Task: estimate the DFT (r2SCAN) result for TbRu2CP in Cmcm, no. 63.
Answer: average volume per atom 15 A^3/atom

Task: estimate the DFT (r2SCAN) result for CsCuSnS3 in P222_1, no. 17.
Answer: average volume per atom 25 A^3/atom

Task: estimate the r²SCAN+D4 result for Cd2SCl2 in P-3m1, no. 164.
Answer: average volume per atom 23 A^3/atom

Q: What does DFT (r2SCAN) give for CaLaRh2P2 in Imm2, no. 44?
A: The average volume per atom is 20 A^3/atom.

Q: What does DFT (r2SCAN) give for ScNiAl5 in P4/mmm, no. 123?
A: The average volume per atom is 16 A^3/atom.

Q: What does DFT (r2SCAN) give for Ce3O2N2Te in P-4m2?
A: The average volume per atom is 18 A^3/atom.

Q: What does DFT (PBEsol) give for antiperovskite Sc3InN?
A: The average volume per atom is 17 A^3/atom.
Experiment gives it a volume of 17.60 Å³/atom (diffraction).

Q: What does DFT (PBE) give for Rb2Ba4O in F-43m, no. 216?
A: The average volume per atom is 69 A^3/atom.

Q: What does DFT (r2SCAN) give for CsCo2TaSe6 in Cm, no. 8?
A: The average volume per atom is 28 A^3/atom.

Q: What does r²SCAN+rVV10 give for PrRh2IrB2 in P6/mmm, no. 191?
A: The average volume per atom is 14 A^3/atom.

Task: estimate the DFT (r2SCAN) result for Ti3InH3 in Pm-3n, no. 223.
Answer: average volume per atom 11 A^3/atom

Task: estimate the DFT (r2SCAN) result for Ba2Au in R-3m, no. 166.
Answer: average volume per atom 50 A^3/atom

Task: estimate the DFT (r2SCAN) result for thortveitite-type Ca2As2O7 in C2/m, no. 12.
Answer: average volume per atom 14 A^3/atom

Task: estimate the DFT (r2SCAN) result for LaRu3B2 in P6/mmm.
Answer: average volume per atom 14 A^3/atom
When LaRu3B2 (P6/mmm) is measured, the volume is 13.63 Å³/atom (diffraction).

Task: estimate the DFT (r2SCAN) result for Na3TaO4 in C2/m, no. 12.
Answer: average volume per atom 12 A^3/atom

Q: What does hybrid DFT (HSE06) give for Rb3YF6 in I4/mmm, no. 139?
A: The average volume per atom is 24 A^3/atom.

Task: estimate the r²SCAN+U result for La2CoGaO6 in P4/m, no. 83.
Answer: average volume per atom 11 A^3/atom

Q: What does r²SCAN+rVV10 give for AgAlGeSe4 in I-4?
A: The average volume per atom is 25 A^3/atom.

Q: What does DFT (r2SCAN) give for Ba3Pd2Bi2S in Cmcm, no. 63?
A: The average volume per atom is 32 A^3/atom.

Task: estimate the DFT (r2SCAN) result for Y4PdGa12 in Im-3m, no. 229.
Answer: average volume per atom 19 A^3/atom

Task: estimate the DFT (r2SCAN) result for Zn2Ga7P9 in Imm2, no. 44.
Answer: average volume per atom 20 A^3/atom

Q: What does DFT (r2SCAN) give for PbTiSiO5 in C2/c, no. 15?
A: The average volume per atom is 12 A^3/atom.

Task: estimate the r²SCAN+rVV10 result for CdIn2Te4 in I4/m, no. 87.
Answer: average volume per atom 35 A^3/atom
In the lab, CdIn2Te4 (I-4) shows a volume of 34.10 Å³/atom (diffraction).

Q: What does DFT (r2SCAN) give for Cs2Te4O9 in R3m, no. 160?
A: The average volume per atom is 20 A^3/atom.